{"formula": "MgZn4O5 (magnesium zinc oxide)", "sg": "No. 71", "xc": "PBEsol", "volume [A^3/atom]": 9.6}
{"formula": "Pd2Si", "sg": "P4/nmm", "xc": "PBEsol", "volume [A^3/atom]": 14.3, "experiment": "Pd2Si (P-62m): volume = 13.94 Å³/atom (diffraction)"}
{"formula": "intermetallic Mn2Ga", "sg": "No. 139", "xc": "r²SCAN", "volume [A^3/atom]": 11.4}
{"formula": "Sc5As3Se3", "sg": "No. 25", "xc": "r²SCAN", "volume [A^3/atom]": 29.9}
{"formula": "Hf2Si (hafnium silicide)", "sg": "No. 189", "xc": "LDA", "volume [A^3/atom]": 18.1}
{"formula": "UIrSi3", "sg": "I4mm", "xc": "PET-OMat-S (machine-learned potential)", "volume [A^3/atom]": 17.0}
{"formula": "intermetallic Ru2CuAl3", "sg": "No. 51", "xc": "r²SCAN", "volume [A^3/atom]": 13.2}
{"formula": "Sb6S4Te5", "sg": "No. 12", "xc": "r2SCAN+D3(BJ)", "volume [A^3/atom]": 29.0}
{"formula": "AgCu2AsSe3S", "sg": "No. 8", "xc": "r²SCAN", "volume [A^3/atom]": 21.9}
{"formula": "intermetallic RhAgCu5Al", "sg": "No. 25", "xc": "r²SCAN", "volume [A^3/atom]": 12.8}
{"formula": "Cs2NaLi2Br5", "sg": "C2/m", "xc": "PBEsol", "volume [A^3/atom]": 31.4}
{"formula": "NbPtS3Te", "sg": "No. 6", "xc": "r2SCAN+D3(BJ)", "volume [A^3/atom]": 20.4}
{"formula": "Pb4S3 (lead sulfide)", "sg": "No. 12", "xc": "PBEsol", "volume [A^3/atom]": 26.3}
{"formula": "InSb3STe5", "sg": "No. 8", "xc": "rVV10", "volume [A^3/atom]": 32.4}
{"formula": "intermetallic AuCuIn", "sg": "No. 107", "xc": "SevenNet-l3i5 (machine-learned potential)", "volume [A^3/atom]": 17.7}
{"formula": "TiMoPd", "sg": "P4/nmm", "xc": "SevenNet-0 (machine-learned potential)", "volume [A^3/atom]": 15.6}
{"formula": "BaSrTe2 (barium strontium telluride)", "sg": "No. 123", "xc": "MS0", "volume [A^3/atom]": 41.4}
{"formula": "SrYSe2F", "sg": "No. 129", "xc": "PET-MAD-S 1.6+D3(BJ) (machine-learned potential)", "volume [A^3/atom]": 23.9}
{"formula": "TaW5", "sg": "C2/m", "xc": "PET-OMat-S (machine-learned potential)", "volume [A^3/atom]": 16.5}
{"formula": "Hf6SnC (hafnium tin carbide)", "sg": "No. 148", "xc": "PBEsol", "volume [A^3/atom]": 19.6}
{"formula": "Ag5F3Br2", "sg": "No. 12", "xc": "r²SCAN", "volume [A^3/atom]": 18.3}
{"formula": "WPt3Ni", "sg": "C2/c", "xc": "SevenNet-0 (machine-learned potential)", "volume [A^3/atom]": 14.7}
{"formula": "Zr4Ti3Mn5V4", "sg": "I4mm", "xc": "PBEsol", "volume [A^3/atom]": 14.6}
{"formula": "Tl2CrFCl3", "sg": "No. 71", "xc": "PBEsol", "volume [A^3/atom]": 23.5}